Simulation summary

ZnTi$_4$N$_2$ (Cmcm) by r2SCAN => cell volume per atom 12.3 Å3/atom
Pd$_3$Ti$_2$ (Cmcm) by r2SCAN => cell volume per atom 15.4 Å3/atom [lab value: volume = 15.33 Å³/atom (diffraction)]